Task: estimate the HSE06 hybrid DFT result for Ca₂LaNbO₆ in R3, No. 146 (at p = 16 GPa).
Answer: calculated E_gap 5.3 eV

Q: What does MACE-MPA-0+D3(BJ) (machine-learned potential) give for Mg3Sc2O6 in R3m?
A: The bulk modulus B is 135 GPa.

Q: What does mTASK give for InSbSe₃ in Cmc2₁, No. 36 (under uniaxial strain of +3% in the [100] direction)?
A: The calculated lowest direct band-gap energy E_dir is 1.329 eV.
In experiments on unstrained InSbSe3 (Pnma), the band gap is 0.92 eV (optical measurement).

Task: estimate the r2SCAN meta-GGA result for Ti2SnN in P63/mmc.
Answer: bulk resistivity at room temperature 28 μΩ·cm

Q: What does HSE06 hybrid DFT give for LaHSe₂ in P2₁/m, No. 11 (fixed LaHS₂ cell)?
A: The calculated lowest direct band-gap energy E_dir is 2.419 eV.

Q: What does PET-OMAD-S (machine-learned potential) give for HfTaGe in P4/nmm, No. 129?
A: The cell volume per atom is 18 Å³ per atom.

Q: What does MACE-MPA-0 (machine-learned potential) give for SrMgZnGa2 in I-4m2?
A: The Hill-averaged shear modulus G_H is 25.80 GPa, the aggregate Young's modulus Y (VRH) is 64.33 GPa, the elastic modulus C11 is 70.92 GPa, the elastic modulus C12 is 25.55 GPa, the elastic modulus C13 is 31.21 GPa and the elastic modulus C33 is 63.63 GPa.

Q: What does SG4 give for PdPtNi₂GeSi in P4mm, No. 99 (under uniaxial strain of -1.6% in the [110] direction)?
A: The cell volume per atom is 13 Å³ per atom.

Q: What does DFT (PBEsol) give for MgIn₂SeS₂Te in P1, No. 1 (remark: doubtful)?
A: The static k value is 10.

Q: What does N12 give for potassium oxide (K₂O) in P4₂/mnm, No. 136?
A: The Hill-averaged shear modulus G_H is 7.72 GPa, the aggregate Young's modulus Y (VRH) is 20.81 GPa, the elastic modulus C11 is 23.16 GPa, the elastic modulus C12 is 20.88 GPa and the elastic modulus C13 is 18.81 GPa.

Task: estimate the PBEsol+DMFT result for V₃MoSe₂Te₆ in P3m1, No. 156.
Answer: largest long-lived d-shell local moment in the paramagnetic state 0.786 Bohr magnetons, maximum instantaneous local moment of a d shell 2.002 Bohr magnetons and quasiparticle mass enhancement 1/Z 1.738

Task: estimate the PET-MAD-S 1.6 (machine-learned potential) result for BaSr3Co2Pd2N2 in Fmmm (-0.5% biaxial strain in the (010) plane).
Answer: cell volume per atom 21 Å³ per atom

Q: What does HSE06 hybrid DFT give for BaMg₃Se₄ in P6₃/mmc, No. 194?
A: The calculated lowest direct band-gap energy E_dir is 2.503 eV.

Task: estimate the r2SCAN meta-GGA result for Ca₃GaN₃ in P4/mmm, No. 123.
Answer: density of states within about 0.2 eV of the Fermi energy 0.196 states/eV per atom

Q: What does LDA+SOC give for BaIrF6 in R-3m?
A: The maximum site-projected spin moment is 0.358 Bohr magnetons and the max. abs. orbital moment on a single atom is 0.545 Bohr magnetons.

Task: estimate the HSE06 hybrid DFT result for La5Si2O12 in C2/m.
Answer: density of states within about 0.4 eV of the Fermi energy 0.331 states/eV per atom